Computed values

We ran r²SCAN on fluorite TiO2 in Fm-3m and found that its volume is 9.2 Å³/atom. In the lab, TiO2 (P42/mnm) shows a volume of 10.39 Å³/atom (diffraction).

When WSSe in #164 (-2.4% uniaxial strain along [1-100]) is calculated with PBE+D3(BJ) (remark: without LO-TO splitting), the highest zone-center phonon frequency is 426 cm-1. In the lab, WSSe (Janus 2H-type monolayer, P3m1) shows a highest zone-centre phonon of 420 cm⁻¹ (monolayer, 298 K, Raman).

We ran EAM (force field) on fcc Au and found that its shear modulus (Hill average) is 27.53 GPa, its Young's modulus (Hill average) is 78.30 GPa, its elastic constant C11 is 186.5 GPa, its elastic constant C12 is 157.5 GPa, its elastic constant C44 is 42.21 GPa and its Poisson's ratio (Hill average) is 0.422. As measured, it has a shear modulus of 28 GPa (fcc, 293 K), a Young's modulus of 80 GPa, a C11 of 186 GPa (fcc, single crystal, 298 K), a C12 of 164.5 GPa (single crystal), a C44 of 42 GPa (cubic, single crystal, 296.5 K) and a Poisson's ratio of 0.44 (annealed).

We ran rev-vdW-DF2 on B1 ZnS and found that its mean Fermi velocity is 4.038 10⁵ m/s.

When MgZn7O8 in Pm (+0.8% biaxial strain in the (010) plane) is calculated with GGA-PBE, the longest distance from O to its first shell of neighbours is 2.022 Å and the strain normal to the (010) plane is -0.813 %.

When PtZrS4 in #10 (+1.5% biaxial strain in the (100) plane) is calculated with rev-vdW-DF2, the mean electron effective mass is 0.44 m_e.

When gamma-GaSe is calculated with PET-OMAD-S+D3(BJ) (machine-learned potential), the volume is 22.9 Å³/atom. Experimentally, GaSe (P63/mmc) has a volume of 24.24 Å³/atom (diffraction).

When Bi3Al2In in #156 is calculated with BLYP+D3, the lowest optical phonon at the zone centre (negative if imaginary) is 26.01 cm⁻¹.